Computed values

[LDA] ZrScC4 in P6/mmm: computed Eg = 0.00 eV
[r2SCAN] HfTiAu2 in C2/m: minimum first-shell distance around Hf = 2.854 angstrom, maximum first-shell Hf–neighbour separation r_max = 3.801 angstrom
[PBEsol] La3Mg4Tb in P4/mmm: DOS near EF (about ±0.2 eV) = 1.733 states/eV per atom, near-EF spin polarization = -41.67 %, maximum local spin moment = 5.922 μ_B
[PBEsol+D3(BJ)] Mg3PN3 in P63/mmc, at 4.5 GPa: computed Eg = 0.00 eV
[PBEsol] Zr2VAl3 in R-3m, spins ferromagnetic: computed Eg = 0.00 eV
[r2SCAN] KCoF3 in P4/mmm, +1.5% uniaxial strain along [001], other dimensions held: mean nearest-neighbor separation = 2.186 angstrom, minimum first-shell distance around K = 2.842 angstrom, maximum first-shell K–neighbour separation r_max = 2.879 angstrom
[HSE06] CdHfNbC in P2/m: DOS near EF (about ±0.2 eV) = 0.347 states/eV per atom, Hill shear modulus = 85.22 GPa, Young's modulus (Voigt–Reuss–Hill average) = 211.5 GPa, Poisson's ratio from the Hill-averaged bulk and shear moduli = 0.241, polycrystalline longitudinal elastic wave velocity vl = 5.024 km/s, vt (polycrystal) = 2.935 km/s
[PBEsol] cubic indium nitride, 15 GPa: cell volume per atom = 14.2 Å³/atom; vs experiment: InN (P63mc) at ambient pressure: volume = 15.39 Å³/atom (diffraction)